Computed values

Formula & Symmetry & System & experiment & Functional & Remark & Result \\
\hline
PtTe2 & - & sheet & - & PBE & - & VBM depth below vacuum 4.80 eV \\
Al$_{3}$P$_{2}$As & I$\bar{4}$m2 & - & - & WC & - & volume 21.3 Å3/atom \\
Mn2PtPd & Pmmm & +3.6% uniaxial strain along [100], other dimensions held & - & PBE & doubtful: the run may have ended in a false, metastable or unconverged electronic or spin state & DOS near E$_{F}$ (about ±0.4 eV) 0.476 states/eV per atom \\
Ni$_{3}$CoGeSi$_{3}$ & Pm & biaxially strained by +3% in the (010) plane, cell otherwise fixed & - & PBEsol & - & DOS near E$_{F}$ (about ±0.2 eV) 0.315 states/eV per atom; energy relative to the unstrained structure 23.94 meV atom⁻¹; mean in-plane normal stress in the tension-positive convention 9.950 GPa \\
Mn4Se3Te & - & sheet, -0.75% uniaxial strain along a shortest lattice vector & - & PBEsol & - & DOS near E$_{F}$ (about ±0.2 eV) 0.514 states/eV per atom; spin polarisation near the Fermi level 37.16 %; maximum atom-resolved spin moment 1.532 μB; energy relative to the unstrained structure 0.192 meV atom⁻¹; uniaxial membrane stress (negative in compression) -0.090 N/m \\
SnSi$_{3}$O$_{8}$ & P3 & under 1.5 GPa & - & r²SCAN & - & lattice parameter a 5.085 Å; cell parameter along the c axis 8.989 Å; crystallographic density D$_{x}$ 2.730 g/cm^3; average nearest-neighbor distance ⟨d$_{NN}$⟩ 1.632 Å; mean bond length between the Sn site and its 4 nearest neighbours 1.922 Å \\
SrCo2As2 & I4/mmm & - & - & LDA & - & DOS near E$_{F}$ (about ±0.2 eV) 0.872 states/eV per atom; spin polarisation near the Fermi level 18.56 %; maximum atom-resolved spin moment 0.301 μB \\
Ga$_{2}$Hg$_{2}$Se$_{3}$Te & P3m1 & - & - & LDA & - & volume 24.6 Å3/atom \\
NiPt$_{3}$GeSi$_{3}$ & Pm & -2% axial strain in the [100] direction & - & r²SCAN & - & DOS near E$_{F}$ (about ±0.2 eV) 0.268 states/eV per atom \\
R8 Ge & - & biaxially strained by -0.75% in the (11$\bar{2}$0) plane & unstrained Ge (Fd-3m): volume = 22.64 Å³/atom (298 K, diffraction) & GFN1-xTB (tight binding) & - & volume 22.2 Å3/atom \\
rocksalt SnP & Fm$\bar{3}$m & -4.5% axial strain in the [001] direction & - & r²SCAN & doubtful & energy relative to the unstrained structure 27.04 meV atom⁻¹ \\
CoMgO$_{2}$ & P4/mmm & - & - & PBEsol & - & DOS near E$_{F}$ (about ±0.2 eV) 0.707 states/eV per atom; mean magnitude of the group velocity on the Fermi surface 2.657 10⁵ m/s; spin polarisation near the Fermi level -73.14 %; maximum atom-resolved spin moment 1.391 μB \\